DFT results

Compound; Symmetry; System; measured; Method; Remark; Result
intermetallic Rb3Bi; -; thin (0001)-oriented layer, about 12 Å thick, with Cs for the outermost Rb; -; HSE03; -; EA 1.78 eV
monoclinic PtSSe; P2_1/m; atomically thin sheet, 1 layer; -; vdW-DF-cx; -; E_vac − E_VBM 5.99 eV
orthorhombic intermetallic RuNi3; Pmmn; -; -; LDA; -; density of states within about 0.2 eV of the Fermi energy 1.812 states/eV per atom
B2 FeCo; -; -; ordered moment = 3 μB (B2, for Fe, ordered alloy, approximate value, polarised neutron diffraction); PBE; -; maximum local spin moment 2.769 μ_B
tetragonal gold (Au); I4/mmm; (100) facet, 15.2 Å film; -; RPBE; -; density of states within about 0.2 eV of the Fermi energy 0.298 states/eV per atom
tetragonal tantalum arsenide (Ta5As4); I4/m; (110) facet, 13.8 Å film; -; PBEsol; -; density of states within about 0.2 eV of the Fermi energy 0.429 states/eV per atom
tetragonal ordered Ba0.5Sr0.5Cl2(101) slab; P4/mmm; 8.2 Å film; -; PBE; doubtful: it includes the strain energy of another functional's geometry; E_surf 0.12 J/m²
rhombohedral Zn2PBr; R3m; -; -; LDA; -; V/N 22.3 Å³/atom
GeSi3O8; Cmmm; neutral Si vacancy (site 1 of 2), 24-atom cell, from the pure elements; -; SevenNet-l3i5 (machine-learned potential); -; defect formation energy 14.35 eV
rhombohedral ordered In0.5AlGa0.5O3; R3; -; -; HSE06; -; computed E_g 4.60 eV
wurtzite zinc(II) selenide(10-10) slab; -; 14.0 Å film; ZnSe (F-43m): ionisation energy = 6.82 eV (vacuum-cleaved surface); PBE; -; E_vac − E_VBM 5.69 eV
trigonal ordered InSe0.5S0.5; P3m1; atomically thin sheet, 1 layer; -; PBEsol+D3(BJ); doubtful; E_vac − E_VBM 6.45 eV
Ge2STe; Cm; neutral Te vacancy (site 2 of 2), 32-atom cell, from the pure elements; -; PET-OMAD-S (machine-learned potential); -; defect formation energy 1.30 eV
cubic intermetallic Ta3In; Fm-3m; -; -; PBE; -; V/N 18.9 Å³/atom
tetragonal ordered Si0.25Ge0.75; P-4m2; -; -; Tersoff (force field); -; bulk elastic modulus 81 GPa
Na3Sc3Ag6As4P2; P321; -; -; PBE; -; "mass per unit volume 5.711 g cm⁻³; mean nearest-neighbor separation 2.695 Å; length of lattice vector a 6.903 Å; lattice parameter c 8.544 Å; average distance d_avg from As to the 9 nearest atoms 2.845 Å; average distance d_avg from P to the 9 nearest atoms 2.848 Å"
rhombohedral Bi2MnS2Te2; R3m; -; -; LDA; -; "direction-averaged hole mass m_h (harmonic mean) 0.219 m_0; maximum local spin moment 4.576 μ_B"
TiMo7N8; P3m1; -; -; PBEsol; -; "length of lattice vector a 5.674 Å; lattice parameter c 5.602 Å"
orthorhombic lithium metagermanate (Li2GeO3); Cmc2_1; Cl_O defect (4-fold site), 1 in 18; undoped Li2GeO3 (Cmc21): optical gap = 6.0 eV; r2SCAN; -; "computed max. energy gap near E_F 2.627 eV; computed energy gap between occupied and unoccupied states 0.606 eV"
trigonal intermetallic Au3AgIn(11-20) slab; P3m1; 6.9 Å film; -; LDA; -; density of states within about 0.2 eV of the Fermi energy 0.396 states/eV per atom
trigonal Zr3STe5; P3m1; Bi_Te defect (site 4 of 5), 1 in 20; -; SevenNet-l3i5 (machine-learned potential); doubtful: it includes the strain energy of another functional's geometry; substitution energy 1.86 eV
monoclinic CrMoO5S; Pm; -; -; r2SCAN+rVV10; -; enthalpy of formation -1.57 eV atom⁻¹
monoclinic BiSb3S2Te4; Cm; -; -; HSE06@PBE; -; computed E_g 0.69 eV
trigonal titanium tin sulfide (Ti3SnS8); P-3m1; atomically thin sheet, 2 layers; -; r2SCAN+rVV10; -; E_vac − E_VBM 6.45 eV
rhombohedral BiSbSe2Te; R3m; As_Te defect, 1 in 7; -; LDA; doubtful: it includes the strain energy of another functional's geometry; substitution energy 0.82 eV
SrCaF4; P4/mmm; (101) surface, 9.7 Å film; -; PBE+D3(BJ); -; EA 1.24 eV
ScPO4; I-4; (100) surface, 11.4 Å film; bulk ScPO4 (I41/amd): band gap = 7.2 eV; PBE0; -; computed E_g 5.16 eV
trigonal ordered W0.25Mo0.75N; P-3m1; neutral V_Mo defect (site 1 of 2), 32-atom cell; -; PBE; -; density of states within about 0.4 eV of the Fermi energy 0.391 states/eV per atom
2H delafossite silver aluminum oxide; -; Cd_Al defect, 1 in 8; undoped AgAlO2 (β, cristobalite type): band gap = 2.83 eV; PBEsol; -; "computed max. energy gap near E_F 1.202 eV; computed energy gap between occupied and unoccupied states 0.000 eV"
wurtzite aluminium phosphide(10-10) slab; P6_3mc; 6.7 Å film; -; PBEsol; -; E_vac − E_VBM 5.66 eV
ZrTiO4; Pc; (010) surface, 5.0 Å film; -; PBE; -; E_vac − E_VBM 7.67 eV
trigonal ordered In0.25Al0.75P(11-20) slab; P3m1; 9.9 Å film; -; HSE06@PBE; -; computed direct gap E_g,dir 2.442 eV